## Co₃Pt₃Al₂ (space group Fmmm), FM
WC results
electronic DOS in a window of about ±0.4 eV centered on the Fermi energy: 1.063 states/eV per atom
spin polarisation near the Fermi level: -63.98 %
max. atomic spin moment ms: 1.546 μB

## MnFe₂Pd₄Ni₅ (space group Pmm2)
LDA results
electronic DOS in a window of about ±0.4 eV centered on the Fermi energy: 0.839 states/eV per atom
spin polarisation near the Fermi level: -37.18 %
max. atomic spin moment ms: 3.465 μB

## Ti₃V₂S₂Se₈ (space group P3m1)
r²SCAN results
electronic DOS in a window of about ±0.4 eV centered on the Fermi energy: 0.373 states/eV per atom
spin polarisation near the Fermi level: 45.77 %
max. atomic spin moment ms: 1.313 μB

## NbSiO₄ (space group P2)
LDA results
remark: doubtful
electronic DOS in a window of about ±0.4 eV centered on the Fermi energy: 0.359 states/eV per atom

## Ta₃WS₈ (space group Imm2), (010) in-plane biaxial strain of +2.4%, no out-of-plane cell relaxation
PBE+D3(BJ) results
remark: doubtful
electronic DOS in a window of about ±0.4 eV centered on the Fermi energy: 0.515 states/eV per atom

## NaFe₄Sb₁₂ skutterudite
r²SCAN results
electronic DOS in a window of about ±0.4 eV centered on the Fermi energy: 0.384 states/eV per atom
spin polarisation near the Fermi level: -76.48 %
max. atomic spin moment ms: 1.118 μB
experimental value: ordered moment = 0.25 μB (for Fe)

## WTiV₂O₈ (space group P2/m), under 8 GPa pressure
PBEsol results
electronic DOS in a window of about ±0.4 eV centered on the Fermi energy: 0.446 states/eV per atom
spin polarisation near the Fermi level: 74.95 %
max. atomic spin moment ms: 1.506 μB

## Ba₂AuInCl₈ (space group P4mm), under 2 GPa pressure
r²SCAN results
remark: doubtful
electronic DOS in a window of about ±0.4 eV centered on the Fermi energy: 0.163 states/eV per atom

## HfTi₂VO₈ (space group Pmmm)
PBE results
remark: doubtful
electronic DOS in a window of about ±0.4 eV centered on the Fermi energy: 0.246 states/eV per atom
spin polarisation near the Fermi level: 94.53 %

## Nb₈CN₇ (space group C2/m), uniaxial strain ε = +1% along [100]
LDA (VWN) results
electronic DOS in a window of about ±0.4 eV centered on the Fermi energy: 0.283 states/eV per atom

## TaNb₂WO₈ (space group Cmm2)
PBEsol results
electronic DOS in a window of about ±0.4 eV centered on the Fermi energy: 0.411 states/eV per atom

## PdS₂ (palladium disulfide) (space group Pbca), +1.6% isotropic strain within the (010) plane
PBE+D3(BJ) results
electronic DOS in a window of about ±0.4 eV centered on the Fermi energy: 0.187 states/eV per atom
strain energy per atom: 3.868 meV per atom
avg. in-plane stress (+ = tension): 2.189 GPa

## Zr₆NbN₇ (space group R3̄m), -1% isotropic strain within the (0001) plane
AM05 results
electronic DOS in a window of about ±0.4 eV centered on the Fermi energy: 0.323 states/eV per atom

## ordered CoGe₀.₂₅Si₀.₇₅ (space group P2₁), under 2.5 GPa pressure
r²SCAN results
electronic DOS in a window of about ±0.4 eV centered on the Fermi energy: 0.330 states/eV per atom

## In₄SbBi₃ (space group I4mm)
PBE results
electronic DOS in a window of about ±0.4 eV centered on the Fermi energy: 0.346 states/eV per atom

## Cu₆SeTe₅ (space group P3m1), under 1.5 GPa pressure
r²SCAN results
electronic DOS in a window of about ±0.4 eV centered on the Fermi energy: 0.338 states/eV per atom

## HfW₂Ti₅C₈ (space group C2/m)
r²SCAN results
electronic DOS in a window of about ±0.4 eV centered on the Fermi energy: 0.247 states/eV per atom

## NiMn (space group P4/mmm)
PBEsol results
remark: doubtful
electronic DOS in a window of about ±0.4 eV centered on the Fermi energy: 0.964 states/eV per atom

## Ni8GeSi7 (space group Cm)
LDA results
electronic DOS in a window of about ±0.4 eV centered on the Fermi energy: 0.280 states/eV per atom

## Ag2CuHgAs2S6 (space group P1)
LDA results
electronic DOS in a window of about ±0.4 eV centered on the Fermi energy: 0.358 states/eV per atom

## HfWS2Se2 (space group P3m1), at 1 GPa
PBE+D3(BJ) results
electronic DOS in a window of about ±0.4 eV centered on the Fermi energy: 0.192 states/eV per atom

## PtCrO2 (space group C2/m), +2.4% uniaxial strain along [001]
PBEsol results
electronic DOS in a window of about ±0.4 eV centered on the Fermi energy: 0.222 states/eV per atom
max. atomic spin moment ms: 2.535 μB
strain energy per atom: 7.300 meV per atom
axial stress under uniaxial loading (tensile positive): 9.492 GPa

## Ta₂VNb₃C₆ (space group C2/m), (100) in-plane biaxial strain of +2.25%, no out-of-plane cell relaxation
r²SCAN results
electronic DOS in a window of about ±0.4 eV centered on the Fermi energy: 0.401 states/eV per atom
strain energy per atom: 26.06 meV per atom
avg. in-plane stress (+ = tension): 16.17 GPa

## Hf₃VCN₃ (space group Amm2), spin-restricted
PBE results
electronic DOS in a window of about ±0.4 eV centered on the Fermi energy: 0.410 states/eV per atom
ΔE with respect to the FM-initialized state: 28.89 meV per V atom